{"compound": "monoclinic AlGa5P4As2", "space_group": "#8", "system": "(100) in-plane biaxial strain of -4.5%", "method": "PBE+D3(BJ)", "calculated direct gap Eg,dir [eV]": 1.209}
{"compound": "fluorite calcium difluoride", "method": "HSE06", "calculated direct gap Eg,dir [eV]": 9.482, "measured": "smallest direct gap 12.1 eV (far-UV reflectance)"}
{"compound": "Ga2SeS", "system": "atomically thin sheet", "method": "HSE06@PBE", "calculated direct gap Eg,dir [eV]": 3.360}
{"compound": "B2 caesium auride", "method": "HSE06@PBE", "calculated direct gap Eg,dir [eV]": 1.794}
{"compound": "wurtzite magnesium telluride", "system": "(11-20) in-plane biaxial strain of +2%", "method": "HSE03", "calculated direct gap Eg,dir [eV]": 2.845, "measured": "unstrained MgTe (β, wurtzite, P63mc): band gap 3.49 eV (direct)"}
{"compound": "monoclinic Ta2LuLaO8", "space_group": "#3", "method": "PBEsol", "calculated direct gap Eg,dir [eV]": 4.076}
{"compound": "monoclinic Ga4In2P5As", "space_group": "#8", "system": "[100] axis strained uniaxially by -2.4%", "method": "revPBE", "calculated direct gap Eg,dir [eV]": 0.940}
{"compound": "orthorhombic Hf2YKO6", "space_group": "#38", "system": "at the lattice parameters of KLaHf2O6", "method": "r2SCAN", "calculated direct gap Eg,dir [eV]": 4.951}